With GGA-PBE, we obtain for InBPAs (No. 160) a formation enthalpy of 0.30 eV atom⁻¹.

Calculations on Ag6Al5GaO12 (No. 162) with RPBE yield a calculated minimum direct band gap of 1.624 eV.

With GFN1-xTB (tight binding), we obtain for wurtzite BP (No. 186) (ε_biax = -1% in the (0001) plane) a softest optical mode frequency at q = 0 (negative if unstable) of 192.1 cm^-1.

Calculations on HfMoTi2O8 (No. 47) with vdW-DF-cx yield a highest spin moment of any atom of 1.412 μB.

With rev-vdW-DF2, we obtain for WMoSe2Te2 (No. 156) (+1.5% uniaxial strain parallel to [11-20]) a calculated E_g of 0.48 eV.

Calculations on ScAlO3 (No. 8) (-2.4% uniaxial strain parallel to [100]) with rigid-ion Morse (force field) yield an E_strained − E_unstrained of 2.944 meV per atom and a σ (uniaxial, tension positive) of -3.745 GPa.

Calculations on SnCdSeTe (Pmm2) with GGA-PBE (remark: without LO-TO splitting) yield a highest phonon wavenumber at q = 0 (without LO–TO splitting) of 150 cm^-1.

Calculations on ZrSe2 (No. 164) (ε = +2% along [1-100], all other strain components zero) with MACE-MPA-0+D3(BJ) (machine-learned potential) (remark: without LO-TO splitting) yield a highest phonon wavenumber at q = 0 (without LO–TO splitting) of 223 cm^-1.

With GGA-PBEsol, we obtain for hexagonal FeTe (ε = +1% along [0001], all other strain components zero) a net magnetization of 0.77 μ_B/atom.

Calculations on HfWAl (No. 187) with PW91 yield a calculated E_g of 0.00 eV.

Calculations on Ti3W3SiGe2 (No. 189) with r²SCAN yield a formation enthalpy of -0.42 eV atom⁻¹.

Calculations on delafossite CuInO2 (ε_biax = -2% in the (0001) plane) with GGA-PBE yield a mean atomic volume of 13.7 Å³/atom. Measurements on unstrained CuInO2 (R-3m) find a volume of 13.60 Å³/atom (diffraction).

Calculations on InGaP2 (No. 8) with GGA-PBE yield a formation enthalpy of -0.31 eV atom⁻¹.

Calculations on Hf3ZrO8 (No. 115) (ε_biax = +2.4% in the (001) plane) with DFT-LDA yield an E_strained − E_unstrained of 23.33 meV per atom and an average in-plane stress (tensile positive) of 14.12 GPa.

Calculations on InGaNAs (No. 160) with MS2 yield a mean atomic volume of 18.8 Å³/atom.

Calculations on Cs2Na3CoO4 (No. 72) with PBE+U yield a mean atomic volume of 19.4 Å³/atom.